DFT results

Crystal  Space group  System  Theory  Volume [Å³ per atom]  experimental value
rhombohedral Er2SbSe  R-3m, #166  -  mBEEF  28.2  -
HgZnTe2  I-42d  at 4.5 GPa  PBEsol  28.6  -
trigonal YScAlN3  P3m1, #156  +2.4% [1-100] uniaxial strain  r2SCAN  11.6  -
hexagonal Zr4GaSnC2  P-6m2, #187  -  MS-B86bl  17.5  -
cubic KAg2AlF6  Fm-3m, #225  -  vdW-DF-C09  14.5  -
rhombohedral CdZnSSe  R3m, #160  -1.5% [0001] uniaxial strain  PBEsol  23.3  -
tetragonal Hf3SnO8  I-42m, #121  +3.6% isotropic strain within the (001) plane  r2SCAN+D3(BJ)-ATM  11.8  -
trigonal SrMgCu2Ge2  P-3m1, #164  -  PET-OMAD-S (machine-learned potential)  18.5  -
tetragonal CaZnSSe  P-4m2, #115  -  N12  25.9  -
cubic ScAlIn  F-43m, #216  -  HSE06  22.9  -
rhombohedral Sr2CuAl  R3m, #160  -  MACE-MPA-0 (machine-learned potential)  34.1  -
WSSe  R3m  +1% biaxial strain in the (0001) plane  LDA  18.4  -
Hf2NbIn  Cmmm  -  HSEsol  20.5  -
tetragonal ZnCdGeSiAs4  I-4, #82  -  r2SCAN+rVV10  23.0  -
rhombohedral Ga4BNP4  R3m, #160  -  HSE06  16.7  -
cubic tantalum metal (Ta)  Im-3m, #229  -  rMS-RPBEl  17.8  volume = 18.01 Å³/atom (diffraction)